According to PBE+D3(BJ), PrBiTe2Cl2 in P4mm (+1% uniaxial strain along [110]) has a max. atomic spin moment ms of 1.937 μ_B. Measurements on HgCd4Te5 (alloy, F-43m) find a band gap of 1.05 eV (300 K, optical transmission). At the HSE06@PBE level, HgCd4Te5 in #44 shows a theoretical minimum direct band gap of 1.107 eV.